DFT results

Compound  Space group  System  Theory  Remark  Result  experiment
L10 TiGa  -  +2.4% uniaxial strain along [001]  DFT (PBE)  -  V/N 16 Å3/atom  -
monoclinic Y$_3$InN$_4$  C2/m, #12  C2/m order with 42% unlike pairs  DFT (PBE)  -  V/N 14 Å3/atom  -
cubic ZrSiO$_4$  F$\bar{4}$3m, #216  on the lattice of TiSiO4  DFT (PBE)  without LO-TO splitting  ω$_{max}$(Γ) 1229 1/cm  unstrained ZrSiO4 (zircon, tetragonal, I41/amd): highest zone-centre phonon = 1008 cm⁻¹ (Raman spectroscopy)
cubic Rb$_2$SnCl$_6$  Fm$\bar{3}$m, #225  at 1 GPa  GLLB-SC  doubtful  hole eff. mass (directional harmonic avg.) 1.515 m_e  -
cubic CsBiO$_3$  Pm$\bar{3}$m, #221  -  DFT (PBEsol)  doubtful  density of states N(E) averaged over approximately E$_F$ ± 0.2 eV 0.604 states/eV per atom  -
GaS  -  2D sheet  DFT (PBE)  -  average nearest-neighbor distance 2.358 Å; distance between the outermost atomic planes 4.644 Å; a-axis lattice constant 3.625 Å; mean distance between the sulfur site and the 3 closest atoms 2.358 Å  -
Ag2Nb3S6Te  Amm2  -3% biaxial strain in the (001) plane  DFT (PBEsol)  -  V/N 18 Å3/atom  -
rhombohedral BaAl$_2$ZrO$_6$  R32, #155  -  PBE0@PBE  -  calculated VBM–CBM gap 5.7 eV  -
trigonal Ni$_2$Ga$_3$  P$\bar{3}$m1, #164  -  DFT (PBE)  -  V/N 14 Å3/atom  volume = 13.89 Å³/atom (diffraction)
orthorhombic ordered Hg$_{0.8}$Zn$_{0.2}$Te  Imm2, #44  -  MACE-MPA-0+D3(BJ) (machine-learned potential)  -  V/N 34 Å3/atom  -
orthorhombic AgAu$_2$  Immm, #71  -3% biaxial strain in the (001) plane  revPBE  -  density of states N(E) averaged over approximately E$_F$ ± 0.2 eV 0.274 states/eV per atom; Fermi-surface average of v$_F$ 11.97 10⁵ m/s  -
tetragonal Ir$_2$Cu  I4/mcm, #140  +2% biaxial strain in the (001) plane  DFT (PBEsol)  -  out-of-plane strain normal to (001) -1.818 %  -
beta-Ge$_3$N$_4$  P6$_3$/m, #176  +3% biaxial strain in the (0001) plane, other dimensions held  HSE06@PBE  -  calculated minimum direct band gap 2.729 eV  -
monoclinic Zr$_2$TiSnS$_8$  P2/m, #10  +1.5% uniaxial strain along [100], other dimensions held  PBE+D3(BJ)  -  calculated VBM–CBM gap 0.0 eV  -
trigonal InGaAlP$_3$  P3m1, #156  -  PET-OMat-S (machine-learned potential)  -  lowest zone-centre optic mode frequency (negative when imaginary) 57.07 1/cm  -
GeSSe  -  sheet, +3% biaxial strain in its plane  SCAN  -  total energy per atom referenced to zero strain 19.81 meV/atom; average in-plane stress σ$_{2D}$ (+ tensile, − compressive) 2.910 N/m  -
tetragonal Ag$_6$InSn  P4/mmm, #123  -1% uniaxial strain along [001]  DFT (PBEsol)  -  a-axis lattice constant 4.174 Å; lattice constant c 8.232 Å; density 10.20 g/cm³; average nearest-neighbor distance 2.927 Å; distance from indium to the closest atom in its first coordination shell 2.922 Å; d$_{max}$ from In to its first coordination shell 2.952 Å  -
rhombohedral Zn$_2$SnGeO$_6$  R3, #146  +1.5% biaxial strain in the (10-10) plane  DFT (PBE)  -  conduction-band effective mass 0.19 m_e  -
Ti$_3$AlC$_2$ MAX phase  -  -  DFT (PBEsol)  -  a-axis lattice constant 3.053 Å; lattice constant c 18.51 Å; density 4.327 g/cm³; average nearest-neighbor distance 2.218 Å  a = 3.079, c = 18.589 Å (polycrystal, Rietveld refinement), density = 4.25 g/cm³ (hexagonal MAX phase, theoretical density)
rhombohedral AgCuPdSn  R3m, #160  on the lattice of AgCuNiSn  DFT (PBEsol)  -  average nearest-neighbor distance 2.606 Å; mean distance between the palladium site and the 14 closest atoms 2.863 Å  -
rhombohedral InGa$_2$AlO$_6$  R3, #146  -1.5% biaxial strain in the (0001) plane, other dimensions held  PBE0@PBE  -  calculated minimum direct band gap 5.094 eV  -
rhombohedral Ga$_5$InP$_2$As$_4$  R3, #146  -  MACE-MPA-0 (machine-learned potential)  -  ΔE$_f$ -0.3 eV per atom  -
orthorhombic ScTaO$_4$  Cmc2$_1$, #36  -1.5% uniaxial strain along [010]  DFT (PBEsol)  -  V/N 13 Å3/atom  -
TiSi  Cmmm  -2% uniaxial strain along [100]  DFT (LDA)  -  lowest zone-centre optic mode frequency (negative when imaginary) 120.1 1/cm  -
trigonal Ta$_3$NbS$_7$Se  P3m1, #156  -  PBE+D3(BJ)  -  a-axis lattice constant 3.319 Å; lattice constant c 23.53 Å; density 6.947 g/cm³; average nearest-neighbor distance 2.477 Å; distance from selenium to the closest atom in its first coordination shell 2.589 Å; d$_{max}$ from Se to its first coordination shell 2.589 Å  -
monoclinic ScIn$_4$AlN$_6$  Cm, #8  -  DFT (PBE)  -  a-axis lattice constant 12.78 Å; unit-cell edge length b 3.484 Å; lattice constant c 8.254 Å; density 5.748 g/cm³; average nearest-neighbor distance 2.068 Å; interaxial angle β in the conventional cell 104.8 deg  -
orthorhombic Sr$_2$OCl$_2$  Cmmm, #65  on the lattice of Sr2OBr2  HSE06@PBE  -  calculated VBM–CBM gap 4.9 eV  -
monoclinic SnSSe  P2$_1$/m, #11  -0.8% biaxial strain in the (100) plane  B3PW91  -  calculated VBM–CBM gap 1.7 eV  SnSSe (alloy, P-3m1): band gap = 1.59 eV (nanostructure, diffuse reflectance)
GeBi$_2$Te$_4$  -  2D sheet, -1% uniaxial strain along a shortest lattice vector  DFT (r2SCAN)  -  conduction-band effective mass 0.12 m_e  -
rhombohedral ordered In$_{0.5}$Ga$_{0.5}$S  R3m, #160  +2% biaxial strain in the (0001) plane  DFT (LDA)  -  hole eff. mass (directional harmonic avg.) 0.181 m_e; total energy per atom referenced to zero strain 6.199 meV/atom; mean in-plane stress σ$_∥$ (positive = tensile) 2.112 GPa  -
orthorhombic Si$_2$GeO$_6$  C222, #21  +2% biaxial strain in the (010) plane  PBE+D3(BJ)  -  conduction-band effective mass 0.55 m_e  -
Sn3Si5  Pm  -  PET-OMAD-S (machine-learned potential)  -  arithmetic mean of the Voigt and Reuss shear moduli 31.44 GPa; Hill-averaged Young's modulus 80.98 GPa; VRH Poisson's ratio 0.288; hardness (Vickers, empirical estimate) 4.747 GPa; speed of sound (longitudinal, polycrystalline) 5.049 km s⁻¹; polycrystalline shear wave velocity 2.755 km s⁻¹  -